| Crystal | Symmetry | System | Functional | Result | observed |
|---|---|---|---|---|---|
| NaBiS2(11-20) surface | R-3m | 8.0 Å thick | r²SCAN | theoretical direct band gap 2.283 eV | NaBiS2 (alloy, Fm-3m): band gap = 1.4 eV (nanostructure, optical absorption) |
| Ga2LaYO6 | R32 | - | PBE | atomic volume 12 A^3/atom | - |